{"compound": "orthorhombic WMo3VC5", "space_group": "#38", "system": "-1% axial strain in the [001] direction", "method": "DFT (PBEsol)", "calculated band gap Eg [eV]": 0.00}
{"compound": "Rb2LaYO4", "space_group": "P2/m", "method": "DFT (PBEsol)", "electron effective mass m* [m₀]": 0.63}
{"compound": "trigonal CsZnCoH6", "space_group": "#149", "method": "SevenNet-0+D3(BJ) (machine-learned potential)", "E_form [eV atom⁻¹]": -0.16}
{"compound": "cubic Mo4CoGaS8", "space_group": "#216", "method": "DFT (PBEsol)", "E_form [eV atom⁻¹]": -0.79}
{"compound": "PdCu", "space_group": "Pmmn", "expt.": "PdCu (Pm-3m): volume = 13.34 Å³/atom (diffraction)", "method": "r2SCAN meta-GGA", "cell volume per atom [Å³ per atom]": 13.3}
{"compound": "orthorhombic Pd4NiAuSn2", "space_group": "#47", "method": "DFT (PBEsol)", "cell volume per atom [Å³ per atom]": 15.6}
{"compound": "ScInS2", "space_group": "P-3m1", "method": "DFT (PBEsol)", "near-Fermi-level density of states (DOS, window half-width ≈ 0.2 eV) [states/eV per atom]": 0.085, "shear modulus (VRH average) [GPa]": 23.00, "E_Hill [GPa]": 60.27, "elastic tensor component C11 [GPa]": 91.60, "elastic tensor component C12 [GPa]": 29.61, "elastic tensor component C13 [GPa]": 30.86}
{"compound": "cubic BeHg3S4", "space_group": "#215", "system": "pressurized to 0.5 GPa", "method": "rSCAN", "harmonic mean of the directional hole effective masses [m₀]": 0.872, "optical transition energy (median) [eV]": 4.771}
{"compound": "monoclinic Al3GaSe6", "space_group": "#8", "system": "+3% (001) biaxial strain", "method": "DFT (PBEsol)", "cell volume per atom [Å³ per atom]": 28.6}
{"compound": "W2Ir3Pt3", "space_group": "P-6m2", "system": "on the lattice of W2Ir3Co3", "method": "DFT (PBEsol)", "calculated band gap Eg [eV]": 0.00}
{"compound": "monoclinic TiMo4Co", "space_group": "#12", "system": "cell parameters taken from TiMo4Al", "method": "DFT (PBEsol)", "magnetic moment [Bohr magnetons per atom]": 0.29}
{"compound": "tetragonal Sc2ZnAl", "space_group": "#123", "method": "GAM", "remark": "without LO-TO splitting", "top zone-centre optical mode [cm^-1]": 317}
{"compound": "Al2Ga3P4As", "space_group": "R3m", "method": "PET-OMAD-S (machine-learned potential)", "shear modulus (VRH average) [GPa]": 42.58, "E_Hill [GPa]": 107.8, "elastic tensor component C11 [GPa]": 141.8, "elastic tensor component C12 [GPa]": 48.42, "elastic tensor component C13 [GPa]": 39.47, "elastic tensor component C33 [GPa]": 151.8}
{"compound": "tetragonal MnBeZn2S4", "space_group": "#121", "method": "r2SCAN meta-GGA", "magnetic moment [Bohr magnetons per atom]": 0.62}
{"compound": "SiC", "space_group": "P3m1", "expt.": "SiC (cubic, F-43m): bulk modulus = 210 GPa (polycrystal, 293 K)", "method": "PET-OMat-S (machine-learned potential)", "K0 [GPa]": 190}
{"compound": "Fe4SnC2Se", "space_group": "P-6m2", "method": "WC", "near-Fermi-level density of states (DOS, window half-width ≈ 0.2 eV) [states/eV per atom]": 0.800, "spin polarization P close to the Fermi level [%]": -37.53, "largest on-site spin moment [Bohr magnetons]": 1.867}
{"compound": "orthorhombic CaMgZn2Se4", "space_group": "#44", "method": "DFT-LDA", "harmonic mean of the directional hole effective masses [m₀]": 0.595}
{"compound": "α-elemental tantalum", "method": "LAK", "near-Fermi-level density of states (DOS, window half-width ≈ 0.2 eV) [states/eV per atom]": 1.213, "mean Fermi velocity ⟨vF⟩ [10⁵ m/s]": 6.156}
{"compound": "Ta2AsP", "space_group": "Imm2", "system": "Imm2 order with 50% unlike pairs", "method": "DFT (PBEsol)", "near-Fermi-level density of states (DOS, window half-width ≈ 0.4 eV) [states/eV per atom]": 0.210, "E − E(Imm2 order, 17% unlike pairs) [meV/atom]": -2.919}
{"compound": "Sc4SbS2", "space_group": "Cmcm", "system": "-3% biaxial strain in the (001) plane", "method": "DFT (PBEsol)", "near-Fermi-level density of states (DOS, window half-width ≈ 0.4 eV) [states/eV per atom]": 0.571, "E_strain [meV/atom]": 16.07, "mean in-plane stress σ∥ (positive = tensile) [GPa]": -4.417}
{"compound": "trigonal InAl5P2As4", "space_group": "#156", "system": "-1% (0001) biaxial strain", "method": "DFT (PBEsol)", "cell volume per atom [Å³ per atom]": 22.5}
{"compound": "Ba2CoNiN2", "space_group": "Pmmm", "method": "PET-OMat-S (machine-learned potential)", "Debye characteristic temperature from elastic data [K]": 304.8}
{"compound": "rhombohedral BiSnPS6", "space_group": "#146", "system": "-1.5% (0001) biaxial strain", "method": "rev-vdW-DF2", "calculated band gap Eg [eV]": 0.48}
{"compound": "orthorhombic dipotassium trisulfide", "space_group": "#36", "system": "+1.6% axial strain in the [100] direction", "method": "HSE12", "calculated band gap Eg [eV]": 2.76}
{"compound": "half-Heusler UPtSn", "expt.": "volume = 24.14 Å³/atom (diffraction)", "method": "HSE06 hybrid DFT", "cell volume per atom [Å³ per atom]": 24.6}
{"compound": "tetragonal Fe8S4TeSe3", "space_group": "#107", "method": "vdW-DF-cx", "near-Fermi-level density of states (DOS, window half-width ≈ 0.4 eV) [states/eV per atom]": 0.738}
{"compound": "Zr2InC MAX phase", "method": "MACE-MPA-0 (machine-learned potential)", "elastic tensor component C44 [GPa]": 70.53, "Hill-averaged Poisson ratio": 0.261, "vL (polycrystal) [km/s]": 5.630, "polycrystalline shear wave velocity [km/s]": 3.203, "Debye characteristic temperature from elastic data [K]": 401.8}
{"compound": "hexagonal Ni5Cu", "space_group": "#187", "system": "-1.5% (0001) biaxial strain", "method": "DFT (PBEsol)", "a-axis lattice constant [Å]": 2.417, "lattice parameter c [Å]": 12.26, "mass density [g/cc]": 9.557, "average distance from each atom to its closest neighbor [Å]": 2.417, "smallest first-neighbour distance of copper [Å]": 2.417, "longest Cu bond length in the first coordination shell [Å]": 2.509}
{"compound": "tetragonal CoPt2Fe", "space_group": "#123", "method": "WC", "remark": "doubtful", "E_MCA (positive: easy axis, negative: easy plane) [meV/atom]": 0.857, "magneto-crystalline anisotropy energy (MAE) per volume (positive values favour an easy axis) [MJ/m³]": 10.30}
{"compound": "hexagonal Ti2AgAl3", "space_group": "#194", "method": "DFT (PBEsol)", "near-Fermi-level density of states (DOS, window half-width ≈ 0.4 eV) [states/eV per atom]": 0.821, "spin polarization P close to the Fermi level [%]": -8.57, "largest on-site spin moment [Bohr magnetons]": 0.307}
{"compound": "Ba2LaTaO6", "space_group": "C2/m", "system": "+1% uniaxial strain along [100]", "method": "HSE06+BSE", "remark": "doubtful", "binding energy Eb of the lowest-energy direct exciton [eV]": 0.611, "refractive index at λ = 589 nm from the Bethe–Salpeter equation": 2.187}
{"compound": "monoclinic ReSn3S6Se2", "space_group": "#6", "method": "HSE06 hybrid DFT", "largest on-site spin moment [Bohr magnetons]": 1.523}